Na₂B₈O₁₃ (space group P2₁/c) by RPBE (remark: it relaxed far from the starting structure) => atomic volume 11.9 Å³ per atom [lab value: volume 10.47 Å³/atom (diffraction)]
K₂PdSe₁₀ (space group Pbam) by r2SCAN+D3 => formation energy from the elements -0.45 eV atom⁻¹